{"compound": "Ca2Ni6SnC", "space_group": "R-3m", "method": "MACE-MPA-0 (machine-learned potential)", "shear modulus (Hill average) [GPa]": 44.71, "Young's modulus (Hill average) [GPa]": 115.8, "elastic constant C11 [GPa]": 144.8, "elastic constant C12 [GPa]": 60.52, "elastic constant C13 [GPa]": 71.80, "elastic constant C33 [GPa]": 150.8}
{"compound": "Li5PTe", "space_group": "P4/mmm", "method": "HSE06 hybrid DFT", "calculated smallest direct gap [eV]": 2.397}
{"compound": "AuCu2Al", "space_group": "P4/mmm", "system": "lattice fixed to that of PdCu2Al", "method": "MACE-MPA-0 (machine-learned potential)", "shear modulus (Hill average) [GPa]": 44.24, "Young's modulus (Hill average) [GPa]": 122.8, "elastic constant C11 [GPa]": 210.3, "elastic constant C12 [GPa]": 195.2, "elastic constant C13 [GPa]": 147.9, "elastic constant C33 [GPa]": 244.4}
{"compound": "TeSe3O8", "space_group": "C2", "method": "MACE-MPA-0 (machine-learned potential)", "energy of formation [eV/atom]": -0.93}
{"compound": "PtTa2S4Se2", "space_group": "C2/m", "method": "r²SCAN+D3(BJ)", "volume [Å³/atom]": 20.2}
{"compound": "PdAgF4", "space_group": "C2/m", "method": "HSE06 hybrid DFT", "bulk modulus [GPa]": 50}
{"compound": "Al5P4Sb", "space_group": "R3m", "method": "OFR2", "calculated band gap [eV]": 0.16}
{"compound": "NiRhCu3", "space_group": "Imm2", "system": "lattice fixed to that of CoNiCu3", "method": "DFT (PBEsol)", "calculated band gap [eV]": 0.00}
{"compound": "TlPbI3", "space_group": "Cmcm", "system": "+1.2% biaxial strain in the (001) plane", "lab value": "unstrained TlPbI3 (Cmcm): volume 40.81 Å³/atom (diffraction)", "method": "DFT (PBEsol)", "volume [Å³/atom]": 40.2}
{"compound": "Hf4N", "space_group": "Cmce", "system": "P = 2.5 GPa", "method": "r2SCAN meta-GGA", "density of states within about 0.2 eV of the Fermi level [states/eV per atom]": 0.474}
{"compound": "Mg3Hg5S8", "space_group": "R3m", "system": "at 1 GPa", "method": "r2SCAN meta-GGA", "mean electron mass [m_e]": 0.10}
{"compound": "CaMgCo4", "space_group": "F-43m", "system": "+0.75% uniaxial strain along [001]", "method": "r²SCAN+rVV10", "net moment [μB/atom]": 0.99}
{"compound": "tin dioxide", "space_group": "C2/m", "lab value": "SnO2 (cassiterite (rutile structure), P42/mnm): bulk modulus 212.3 GPa (298 K, adiabatic)", "method": "MACE-MPA-0 (machine-learned potential)", "bulk modulus [GPa]": 127}
{"compound": "LiCaLuF6", "space_group": "P3", "method": "r2SCAN meta-GGA", "volume [Å³/atom]": 11.2}
{"compound": "CaZn", "space_group": "Pnma", "method": "HISS", "bulk modulus [GPa]": 30}
{"compound": "AgC5N6H3", "space_group": "P21/c", "system": "[001] axis strained uniaxially by -1.2%", "method": "DD-r²SCANH", "calculated band gap [eV]": 3.89}